crystal, space group, system, theory, calculated electronic band gap [eV], observed
orthorhombic Ba2Mg2AsPO, Cmcm, -, M06-SX, 1.00, -
tetragonal ZrTiPd(001), P4/nmm, film 10.5 angstroms in thickness, PBEsol+DMFT, 0.00, -
orthorhombic In4GaAs2Sb3, Imm2, -, r²SCAN, 0.00, -
monoclinic Cu2Ag2TiTe4, C2, -, revPBE0, 2.27, -
Pt10GeSi4, C2/m, "(100) surface, 10.2 Å film", PBEsol, 0.00, -
tetragonal WRu2Ga(110), P4/mmm, film 6.3 angstroms in thickness, HSE06, 0.00, -
KYSiS4, P21, -, HSE06, 3.93, -
orthorhombic Ga2AlSb3(100), Cmc21, film 6.5 angstroms in thickness, PBEsol, 0.53, -
tetragonal YAg2Al2(110), P4/nmm, film 6.4 angstroms in thickness, r²SCAN, 0.00, -
hexagonal Y2RuIn3(10-10), P63/mmc, film 5.0 angstroms in thickness, PBEsol, 0.00, -
orthorhombic Mn2Fe2Co(010), Fmmm, film 3.9 angstroms in thickness, SOGGA, 0.00, -
tetragonal TaPd6Zn, P4/mmm, -, HISS, 0.00, -
tetragonal CoPt3(110), P4/mmm, film 7.7 angstroms in thickness, mTASK, 0.00, -
hexagonal MgCu2(10-10), P63/mmc, film 4.3 angstroms in thickness, PBEsol, 0.00, "bulk MgCu2 (Fd-3m): band gap = 0 eV (a metal, no gap)"
Ru5Ir4, I4/mmm, "(100) surface, 16.1 Å film", HSE06, 0.00, -
rhombohedral Cd2Zn3S2Te3(11-20), R3m, film 8.4 angstroms in thickness, HSE06, 2.39, -